[r²SCAN] VRh2Sn [#139], -0.5% biaxial strain parallel to (001): unit-cell edge length a = 4.090 Å, unit cell dimension c = 7.254 Å, D_calc = 10.27 g/cm^3, average nearest-neighbour interatomic distance = 2.733 Å, minimum distance from Sn to its nearest neighbors = 2.733 Å, maximum first-shell Sn–neighbour separation r_max = 2.892 Å [experimental value: unstrained VRh2Sn (I4/mmm): a = 4.062, c = 7.291 Å (diffraction)]
[PBEsol] Cd2Hg2SeSTe2 [#25], -0.75% biaxial strain parallel to (010): unit-cell edge length a = 4.383 Å, lattice constant b = 8.924 Å, unit cell dimension c = 6.161 Å, D_calc = 6.838 g/cm^3, average nearest-neighbour interatomic distance = 2.636 Å, minimum distance from Se to its nearest neighbors = 2.638 Å